Calculated properties

- wurtzite ZnO (P63mc), at 8 GPa: GGA-PBE volume per atom 11.7 Å3/atom [experiment: ZnO (P63mc) at ambient pressure: volume = 11.90 Å³/atom (293 K, diffraction)]
- Hf2CN (P4/mmm): GGA-PBEsol volume per atom 11.8 Å3/atom
- AlB2-type MgB2 (P6/mmm): GGA-PBE volume per atom 9.6 Å3/atom [experiment: volume = 9.68 Å³/atom (diffraction)]
- YGaN2 (P-4m2), +1.5% biaxial strain in the (110) plane: LAK volume per atom 15.2 Å3/atom
- CaAl2Si2-type BaCd2As2 (P-3m1): GGA-PBE volume per atom 28.3 Å3/atom
- B2AsN (P-4m2): PET-OMat-S (machine-learned potential) volume per atom 9.7 Å3/atom
- WC-type NbN (P-6m2): GGA-PBE volume per atom 10.9 Å3/atom [experiment: volume = 10.44 Å³/atom (diffraction)]
- TiWCuAl (F-43m): PET-MAD-S 1.6 (machine-learned potential) volume per atom 14.7 Å3/atom
- TiSiC2 (R3m): SevenNet-0 (machine-learned potential) (remark: doubtful: it relaxed to a cell whose proportions differ from the given one's by over 8%) volume per atom 11.6 Å3/atom
- body-centered cubic vanadium: PET-MAD-S 1.6 (machine-learned potential) volume per atom 13.5 Å3/atom [experiment: volume = 13.88 Å³/atom (diffraction)]
- NaNCO (R3m): SevenNet-l3i5 (machine-learned potential) volume per atom 14.8 Å3/atom [experiment: volume = 13.93 Å³/atom (diffraction)]
- NbIr3 (Pm-3m): GGA-PBEsol volume per atom 14.6 Å3/atom [experiment: volume = 14.72 Å³/atom (diffraction)]